| Formula | Space group | Case | experiment | Functional | Remark | Result |
|---|---|---|---|---|---|---|
| alpha-gallium nitride | - | - | C33 = 398 GPa (single crystal, 300 K), C44 = 105 GPa (single crystal, 300 K), Poisson's ratio = 0.23 (wurtzite), Knoop hardness = 10.8 GPa (wurtzite, 300 K), longitudinal speed of sound = 8 km/s (wurtzite), transverse speed of sound = 4.444 km/s (single crystal, average of measured single-crystal elastic constants) | PBEsol | - | elastic constant C33 383.3 GPa; elastic constant C44 92.11 GPa; Poisson's ratio (Hill average) 0.259; Vickers hardness (empirical estimate) 16.34 GPa; longitudinal speed of sound in a polycrystal 7.374 km/s; transverse speed of sound in a polycrystal 4.205 km/s |
| TiRuBa2O6 | P4/mmm, #123 | - | - | PBEsol | - | elastic constant C33 329.2 GPa; elastic constant C44 109.0 GPa |
| ordered Si0.5Sn0.5 | P3m1, #156 | - | - | PW91 | - | elastic constant C33 117.5 GPa; elastic constant C44 33.64 GPa; Poisson's ratio (Hill average) 0.228; Vickers hardness (empirical estimate) 5.636 GPa; longitudinal speed of sound in a polycrystal 4.960 km/s; transverse speed of sound in a polycrystal 2.944 km/s |
| Zr2CTl | P63/mmc | on the lattice of Zr2CSn | - | r²SCAN | - | elastic constant C33 260.2 GPa; elastic constant C44 78.03 GPa; Poisson's ratio (Hill average) 0.244; longitudinal speed of sound in a polycrystal 5.344 km/s; transverse speed of sound in a polycrystal 3.111 km/s; elastic Debye temperature 391.6 K |
| ordered Al0.75Ga0.25H3 | R-3m, #166 | - | - | PBEsol | - | elastic constant C33 84.05 GPa; elastic constant C44 27.54 GPa; Poisson's ratio (Hill average) 0.147; longitudinal speed of sound in a polycrystal 7.132 km/s; transverse speed of sound in a polycrystal 4.587 km/s; elastic Debye temperature 661.6 K |
| YNaSi2O6 | P4/mmm, #123 | P = 4 GPa | - | PBEsol | - | elastic constant C33 395.3 GPa; elastic constant C44 196.5 GPa |
| Al2GaAs3 | I-4m2, #119 | cell parameters taken from GaAl2P3 | - | PBEsol | - | elastic constant C33 147.6 GPa; elastic constant C44 53.89 GPa |
| CdI2-type hafnium disulfide | - | - | - | PBE+D3(BJ) | - | elastic constant C33 44.51 GPa; elastic constant C44 12.55 GPa |
| AlGa2P2As | P3m1, #156 | - | - | PBE | - | elastic constant C33 150.8 GPa; elastic constant C44 40.88 GPa; hole mass (harmonic mean over directions) 0.182 m_e |
| CdZnSeTe | P3m1, #156 | - | - | PBEsol | - | elastic constant C33 93.17 GPa; elastic constant C44 15.03 GPa; Poisson's ratio (Hill average) 0.337; longitudinal speed of sound in a polycrystal 3.658 km/s; transverse speed of sound in a polycrystal 1.814 km/s; elastic Debye temperature 199.4 K |
| CsKCdSe2 | P-4m2 | - | - | vdW-DF-C09 | - | elastic constant C33 50.15 GPa; elastic constant C44 4.00 GPa; Poisson's ratio (Hill average) 0.383; longitudinal speed of sound in a polycrystal 2.940 km/s; transverse speed of sound in a polycrystal 1.282 km/s; elastic Debye temperature 132.3 K |
| Pb3C2Ge | I-4m2, #119 | - | - | PBE | - | elastic constant C33 64.43 GPa; elastic constant C44 22.22 GPa |
| PbSiC2 | P3m1 | - | - | PBEsol | - | elastic constant C33 346.4 GPa; elastic constant C44 73.25 GPa; Poisson's ratio (Hill average) 0.235; longitudinal speed of sound in a polycrystal 5.912 km/s; transverse speed of sound in a polycrystal 3.478 km/s; elastic Debye temperature 476.1 K |
| HfMgSi | P63/mmc, #194 | - | - | PBEsol | - | elastic constant C33 192.3 GPa; elastic constant C44 75.78 GPa; Poisson's ratio (Hill average) 0.278; longitudinal speed of sound in a polycrystal 4.984 km/s; transverse speed of sound in a polycrystal 2.763 km/s; elastic Debye temperature 354.1 K |
| AlGaSc2O6 | R3, #146 | - | - | r²SCAN | - | elastic constant C33 267.8 GPa; elastic constant C44 90.67 GPa; Poisson's ratio (Hill average) 0.292; longitudinal speed of sound in a polycrystal 8.358 km/s; transverse speed of sound in a polycrystal 4.526 km/s; elastic Debye temperature 693.5 K |
| PbGeC2 | P3m1, #156 | cell parameters taken from PbSiC2 | - | PBEsol | - | elastic constant C33 383.1 GPa; elastic constant C44 71.55 GPa; Poisson's ratio (Hill average) 0.274; longitudinal speed of sound in a polycrystal 5.741 km/s; transverse speed of sound in a polycrystal 3.203 km/s; elastic Debye temperature 440.5 K |
| 1T-zirconium diselenide | - | cell parameters taken from SnSe2 | - | rev-vdW-DF2 | - | elastic constant C33 36.99 GPa; elastic constant C44 12.61 GPa; Poisson's ratio (Hill average) 0.194 |
| PbGe2C | P-6m2, #187 | - | - | PW91 | - | elastic constant C33 127.0 GPa; elastic constant C44 29.14 GPa |
| Sr2TiNbO6 | P4/mmm | - | - | PBEsol | - | elastic constant C33 358.8 GPa; elastic constant C44 86.45 GPa |
| ordered Cd0.5Zn0.5Se | P3m1, #156 | - | - | PBE | - | elastic constant C33 92.27 GPa; elastic constant C44 16.49 GPa; Poisson's ratio (Hill average) 0.330; longitudinal speed of sound in a polycrystal 3.762 km/s; transverse speed of sound in a polycrystal 1.897 km/s; elastic Debye temperature 212.0 K |
| Hf2LaKO6 | P4/mmm, #123 | - | - | PBE | - | elastic constant C33 351.6 GPa; elastic constant C44 73.67 GPa; Poisson's ratio (Hill average) 0.266; longitudinal speed of sound in a polycrystal 6.247 km/s; transverse speed of sound in a polycrystal 3.529 km/s; elastic Debye temperature 482.6 K |
| InGaSe2 | R3m | - | - | rev-vdW-DF2 | - | elastic constant C33 33.08 GPa; elastic constant C44 10.02 GPa; Poisson's ratio (Hill average) 0.251 |
| AlBiLuScO6 | R3, #146 | - | - | r²SCAN | - | elastic constant C33 209.2 GPa; elastic constant C44 72.67 GPa; Poisson's ratio (Hill average) 0.303; longitudinal speed of sound in a polycrystal 5.896 km/s; transverse speed of sound in a polycrystal 3.132 km/s; elastic Debye temperature 453.3 K |
| CsGeI3 | R3m | - | - | PBEsol+D3 | doubtful: this method may have relaxed the cell to another structure than the given one | elastic constant C33 36.73 GPa; elastic constant C44 17.71 GPa; Poisson's ratio (Hill average) 0.252; longitudinal speed of sound in a polycrystal 2.981 km/s; transverse speed of sound in a polycrystal 1.718 km/s; elastic Debye temperature 166.5 K |
| Al2PSb | P-4m2 | - | - | PBE | - | elastic constant C33 96.52 GPa; elastic constant C44 45.01 GPa; Poisson's ratio (Hill average) 0.259; Vickers hardness (empirical estimate) 5.466 GPa; longitudinal speed of sound in a polycrystal 5.715 km/s; transverse speed of sound in a polycrystal 3.260 km/s |
| wurtzite indium phosphide | - | - | - | vdW-DF-cx | - | elastic constant C33 123.8 GPa; elastic constant C44 24.35 GPa |
| wurtzite indium arsenide | - | - | InAs (F-43m): Poisson's ratio = 0.28 (polycrystal), Knoop hardness = 330 kgf/mm² (298 K), longitudinal speed of sound = 4.2 km/s, transverse speed of sound = 2.35 km/s | r2SCAN+rVV10 | - | elastic constant C33 117.2 GPa; elastic constant C44 22.89 GPa; Poisson's ratio (Hill average) 0.296; Vickers hardness (empirical estimate) 4.245 GPa; longitudinal speed of sound in a polycrystal 4.171 km/s; transverse speed of sound in a polycrystal 2.243 km/s |
| Cu2InScO4 | P-3m1 | - | - | WC | - | elastic constant C33 357.2 GPa; elastic constant C44 11.94 GPa; Poisson's ratio (Hill average) 0.384; longitudinal speed of sound in a polycrystal 5.799 km/s; transverse speed of sound in a polycrystal 2.517 km/s; elastic Debye temperature 358.0 K |
| 2H-tungsten ditelluride | - | - | - | rev-vdW-DF2 | - | elastic constant C33 46.87 GPa; elastic constant C44 21.15 GPa; Poisson's ratio (Hill average) 0.177 |
| Cd2ZnS3 | I-4m2 | - | - | PBE | - | elastic constant C33 77.46 GPa; elastic constant C44 29.49 GPa; Poisson's ratio (Hill average) 0.339; longitudinal speed of sound in a polycrystal 4.400 km/s; transverse speed of sound in a polycrystal 2.170 km/s; elastic Debye temperature 251.4 K |
| ReSSe | P63mc | - | - | PBE+D3(BJ) | - | elastic constant C33 65.63 GPa; elastic constant C44 19.83 GPa |
| Ca2PBr | P-6m2, #187 | - | - | PBEsol | - | elastic constant C33 123.3 GPa; elastic constant C44 17.33 GPa; Poisson's ratio (Hill average) 0.358 |